First-principles data

| formula | space group | system | method | remark | result | observed |
|---|---|---|---|---|---|---|
| Au₃Mo₃Se₇I₇ | R3 | - | r2SCAN | - | E_form -0.33 eV atom⁻¹ | - |
| Mn2HF3 | Amm2 | - | r2SCAN+U | - | crystallographic density D_x 3.76 g/cc; E_hull (compound itself excluded from the hull) 28 meV/atom | - |
| AgBiOSe | P4/nmm | - | vdW-DF-cx | - | E_form -0.69 eV atom⁻¹ | - |
| NiCoF6 | P21/c | transition: Curie | r2SCAN+U fit to orders, mean field | - | mean-field T_C from exchange constants fitted to the energies of magnetic configurations 183 K | - |
| SrZrF₆ | Cmme | - | r2SCAN | - | crystallographic density D_x 4.41 g/cc; E_hull (compound itself excluded from the hull) -9 meV/atom; atomisation energy per atom 5.76 eV atom⁻¹ | - |
| Rb₂CaH₄ | I4/mmm | - | r2SCAN | - | atomic volume 21.3 Å^3/atom | volume = 21.43 Å³/atom (diffraction) |
| FeSiF6 | P-1 | - | r2SCAN+U | the magnetic order is undecided | maximum local magnetic moment 3.52 μB; net magnetization 0.00 T; energy of the lowest non-ferromagnetic order relative to the ferromagnetic state -0.4 meV per magnetic atom | - |
| CsPdBr₃ | Pm3̄m | - | r2SCAN+rVV10 | - | atomic volume 28.7 Å^3/atom | - |
| Mg₂IrAu | Fm3̄m | - | r2SCAN | - | atomic volume 15.8 Å^3/atom | - |
| InAlSe3 | R3m | - | r2SCAN+rVV10 | - | E_form -0.82 eV atom⁻¹ | - |
| CuNi(TeO3)2 | P21/m | - | r2SCAN | - | maximum local magnetic moment 1.61 μB; net magnetization 0.00 T; energy of the lowest non-ferromagnetic order relative to the ferromagnetic state -18.5 meV per magnetic atom | - |
| IO₃ | C2/m | - | r2SCAN+rVV10 | - | calculated band-gap energy 2.45 eV | - |
| LiNiMn₃F₁₂ | Fdd2 | - | r2SCAN+U | - | calculated band-gap energy 0.63 eV | - |
| RbPbCl₃ | Im3̄ | - | r2SCAN | - | E_form -1.73 eV atom⁻¹ | - |
| Ba3P14 | R32 | - | r2SCAN+rVV10 | - | E_form -0.47 eV atom⁻¹ | - |
| KAlF4 | P4/mmm | - | r2SCAN, harmonic | - | softest optical mode frequency at the Γ point (r2SCAN, negative for an unstable mode) -78 1/cm; ω_max(Γ) (r2SCAN, no LO-TO splitting) 707 1/cm; lowest phonon frequency at cell-doubling wave vectors from r2SCAN (negative values denote imaginary modes) -105 1/cm; softest unstable phonon frequency calculated with the r2SCAN functional (negative, or 0 if there is none) -105 1/cm; maximum phonon frequency (r2SCAN) 793 1/cm | - |
| orthorhombic SiP₂ | Pnma | - | r2SCAN | - | crystallographic density D_x 2.32 g/cc; atomisation energy per atom 3.97 eV atom⁻¹ | - |
| ScMg₅Pt₆Sn₃ | P3m1 | - | PBE | - | crystallographic density D_x 9.60 g/cc; E_hull (compound itself excluded from the hull) -17 meV/atom; atomisation energy per atom 4.41 eV atom⁻¹; N(E_F) 0.40 per eV per atom | - |
| LiScBr₄ | P2 | - | r2SCAN | - | r2SCAN high-frequency relative permittivity 3.78 | - |
| VO | Cmcm | - | r2SCAN+U+rVV10 | - | E_form -2.11 eV atom⁻¹ | VO (face-centred cubic, Fm-3m): formation enthalpy = -431.8 kJ/mol (298 K) |
| TiFeCo₃Ge₂ | R3m | - | r2SCAN | - | net spin moment 0.71 μB/atom | - |
| NpSI | Pmmn | - | r2SCAN+rVV10 | - | atomic volume 36.2 Å^3/atom | - |
| Ti₄CoGeSb₂ | I4/mcm | no spin | r2SCAN | - | atomic volume 16.6 Å^3/atom | - |
| Ta₅Sb₄ | I4/m | - | r2SCAN | - | modulus of elasticity in shear 59 GPa; Young's modulus 150 GPa | - |
| BaSiO₂Cl₂ | P6₃/mmc | - | r2SCAN+rVV10 | - | E_form -2.98 eV atom⁻¹ | - |
| BaCrO₃ | R3̄m | - | r2SCAN | - | atomic volume 12.9 Å^3/atom | - |
| Na₂TiTeO₆ | R3̄ | - | r2SCANh | - | atomic volume 10.9 Å^3/atom | - |
| CsFe(SO₄)₂ | P3̄ | - | r2SCAN | - | calculated band-gap energy 2.07 eV | - |
| LiVAs | P4/nmm | - | r2SCAN | - | maximum local magnetic moment 1.17 μB; net magnetization 0.00 T; magnitude of the spin polarization at the Fermi level 0.0 %; energy of the lowest non-ferromagnetic order relative to the ferromagnetic state -72 meV per magnetic atom | - |
| Cs₄Mo₂O₇(O₂) | P1 | - | r2SCAN+U | - | electronic dielectric constant 2.73; frequency of the softest optical mode at the Brillouin-zone center 10 1/cm; wavenumber of the highest vibrational mode at the Brillouin zone center with TO–LO splitting 949 1/cm | - |
| Ag₅Te₂S | Fmmm | - | PBE | - | crystallographic density D_x 7.19 g/cc; E_hull (compound itself excluded from the hull) 31 meV/atom; atomisation energy per atom 2.59 eV atom⁻¹; N(E_F) 0.18 per eV per atom | - |
| Sc2NiB6 | P2/m | - | PBE | - | net spin moment 0.00 μB/atom | - |